Al4P2AsSb [P-42m] | r2SCAN meta-GGA | lattice parameter a 5.696 Å | c lattice constant 5.704 Å | theoretical density 3.289 g/cm3 | average nearest-neighbour interatomic distance 2.441 Å
GeSi5N8 [Pm, no. 6] | RPBE | calculated band-gap energy 4.04 eV
In3GaSe3S [P3m1, no. 156] | PBE+D3(BJ) (remark: without LO-TO splitting) | top zone-centre optical mode 272 cm-1
MoPtMn2 [F-43m, no. 216] | MACE-MPA-0 (machine-learned potential) | C11 104.4 GPa | C12 179.5 GPa | C44 95.67 GPa
CaBe2Ge2-type LaNi2As2, (001) biaxial strain, ε = -1.2% | DFT (PBE) | lattice strain perpendicular to the (001) planes 1.288 %
NbWSe4 [P-6m2], on the lattice of NbWS4 | PBE+D3(BJ) | D(E) averaged from about 0.2 eV below to about 0.2 eV above E_F 0.453 states/eV per atom
orthorhombic ZnGeN2, (010) biaxial strain, ε = +2.4% | DFT (PBE) | electron effective mass m* 0.15 m_0
GaInAsBi [Pmm2] | DFT (PBEsol) | K_0 47 GPa
Zn3SeTe2 [P3m1, no. 156] | HSE06 hybrid DFT | calculated smallest direct gap 1.496 eV
TaRu [R-3m, no. 166] | DFT (PBEsol) | average volume per atom 15.7 Å^3/atom [lab value: TaRu (P4/mmm): volume = 15.96 Å³/atom (diffraction)]
MgLaYO4 [I4mm, no. 107] | r2SCAN meta-GGA | electron effective mass m* 0.54 m_0
Pb2CuCdO4 [P4/mmm, no. 123], pressurized to 3 GPa | DFT (PBE) | lattice parameter a 3.824 Å | c lattice constant 9.023 Å | theoretical density 8.237 g/cm3 | average nearest-neighbour interatomic distance 2.108 Å | shortest Cd nearest-neighbour distance 1.977 Å | distance from cadmium to the furthest atom in its first coordination sphere 1.977 Å